Simulation summary

Pd2CuZn (P4mm, No. 99) by r2SCAN+rVV10 (remark: doubtful: it relaxed to a cell whose proportions differ from the given one's by over 8%) => average volume per atom 13.4 Å^3/atom
2H-WSe2, uniaxially strained by -0.5% along [11-20] by rev-vdW-DF2 => average volume per atom 20.5 Å^3/atom; vs measured: unstrained WSe2 (P63/mmc): volume = 20.15 Å³/atom (diffraction)